Simulation summary

With PBEsol, we obtain for CoTi2Te4 (space group C2/m) a density of states within about 0.2 eV of the Fermi level of 0.712 states/eV per atom, a shear modulus (Hill average) of 49.11 GPa, a Young's modulus (Hill average) of 122.8 GPa, a Poisson's ratio (Hill average) of 0.250, a longitudinal speed of sound in a polycrystal of 4.454 km/s and a transverse speed of sound in a polycrystal of 2.571 km/s.
Calculations on tetragonal titanium(IV) sulfide (space group P42/nmc, No. 137) with rVV10 yield an elastic constant C33 of 29.11 GPa, an elastic constant C44 of 7.58 GPa and a Poisson's ratio (Hill average) of 0.295.
With PBEsol, we obtain for inverse Heusler Mn2CoSi a formation energy of -0.42 eV/atom.
With PBEsol, we obtain for orthorhombic Ir2C (iridium carbide) (space group Pnnm, No. 58) a density of 18.35 g/cm³, a mean distance to the nearest neighbour of 2.041 Å, a lattice constant a of 4.682 Å, a lattice constant b of 4.819 Å, a lattice constant c of 3.180 Å and a mean distance from the Ir site to its 3 nearest neighbours of 2.086 Å.
With WC, we obtain for MgTe (space group P42/mnm) (+1% uniaxial strain along [100]) (remark: doubtful: the k-points may have missed a band edge, or a crossing of bands) a computed band gap of 2.37 eV. Measurements on unstrained MgTe (F-43m) find a band gap of 3.67 eV (2 K).
With mBEEF, we obtain for tetragonal AgIn3Sb3 (silver indium antimonide) (space group I4mm, No. 107) a density of states within about 0.2 eV of the Fermi level of 0.475 states/eV per atom.
With PBEsol+DMFT, we obtain for orthorhombic Mo1 Nb1 S8 Ta1 Zr1 (space group Pmm2, No. 25) a largest lasting moment of a d shell in the paramagnet of 0.345 μB, a largest instantaneous moment of a d shell of 1.762 μB and a mass enhancement of the quasiparticles of 1.158.
Calculations on trigonal Fe-Ni compound Fe7Ni2 (space group P-3m1, No. 164) with LDA yield a formation energy of 0.08 eV/atom.
With MS0, we obtain for rhombohedral I2 O1 Th1 (space group R3m, No. 160) an electron effective mass of 0.71 m_e.
Calculations on orthorhombic Ni-Co compound NiCo (space group Pmma, No. 51) (at 9 GPa) with r2SCAN yield a density of states within about 0.4 eV of the Fermi level of 0.763 states/eV per atom, a spin polarisation near the Fermi level of -65.96 % and a largest spin moment on one atom of 1.982 μB. Experiment gives NiCo (alloy, Fm-3m) at ambient pressure an ordered moment of 1.8 μB (for Co, neutron diffuse scattering).
Calculations on orthorhombic Ni2Pd4Ge3 (nickel palladium germanide) (space group Amm2, No. 38) (-1% biaxial strain in the (001) plane) with PBEsol yield a density of states within about 0.2 eV of the Fermi level of 0.316 states/eV per atom, an energy relative to the unstrained cell of 1.345 meV/atom and a mean in-plane stress, positive in tension of -1.407 GPa.
With PET-OMAD-S+D3(BJ) (machine-learned potential), we obtain for CdI2-type silicon(IV) sulfide (+4.5% shear strain between [0001] and [11-20]) an energy relative to the unstrained cell of 1.888 meV/atom and a shear stress of 0.661 GPa.
With MACE-MPA-0+D3(BJ) (machine-learned potential), we obtain for La3Y2LuO9 (space group P3m1) a formation energy of -3.69 eV/atom.
With r2SCAN+D4, we obtain for monoclinic C2H8N4O3 (space group P21/c, No. 14) (remark: doubtful) a hole mass (harmonic mean over directions) of 5.131 m_e.
With N12, we obtain for tetragonal Mg-Ti-Rh-Zn compound MgTiRh4Zn2 (space group P4/mmm, No. 123) (P4/mmm order with 33% unlike pairs) a density of states within about 0.4 eV of the Fermi level of 0.386 states/eV per atom.
Calculations on orthorhombic perovskite cadmium titanium oxide (space group Pnma, No. 62) with evGW0@r2SCAN yield a computed band gap of 3.85 eV. As measured, it has a band gap of 2.8 eV (powder, diffuse reflectance).
With r2SCAN, we obtain for Ra2SH2 (space group I4/mmm) a hole mass (harmonic mean over directions) of 1.678 m_e and a median energy of the optical transitions of 6.551 eV.
Calculations on Fe3Si (space group Fm-3m) with PBEsol yield a volume of 10.6 Å³/atom. As measured, Fe3Si (Fm-3m) has a volume of 11.24 Å³/atom (diffraction).
Calculations on C20H8Br2Mn2O8S2 (space group P-1) with rVV10 (remark: without LO-TO splitting) yield a highest zone-center phonon of 3154 cm-1.
Calculations on tetragonal Ru-Ni-Cu compound RuNi6Cu (space group P4/mmm, No. 123) with MACE-MPA-0 (machine-learned potential) (remark: without LO-TO splitting) yield a highest zone-center phonon of 239 cm-1.
Calculations on rhombohedral Mg-Pd-Ag compound Mg4PdAg2 (space group R-3m, No. 166) with HISS yield a volume of 19.5 Å³/atom.
With PBEsol, we obtain for tetragonal Pd-Ni compound Pd3Ni5 (space group P4/mmm, No. 123) a density of states within about 0.2 eV of the Fermi level of 1.616 states/eV per atom, a spin polarisation near the Fermi level of -75.21 %, a largest spin moment on one atom of 0.749 μB, a magnetocrystalline anisotropy (positive for an easy axis) of 0.009 meV/atom, a magnetocrystalline anisotropy per volume (positive for an easy axis) of 0.117 MJ/m³ and an orbital moment of the most magnetic element of 0.065 μB.
With vdW-DF-cx, we obtain for tetragonal Ge1 Mo2 Ru2 Si3 (space group P4mm, No. 99) a density of states within about 0.2 eV of the Fermi level of 0.634 states/eV per atom.
Calculations on BaMnS2O8 (space group R-3) with MACE-MPA-0 (machine-learned potential) yield a bulk modulus of 49 GPa.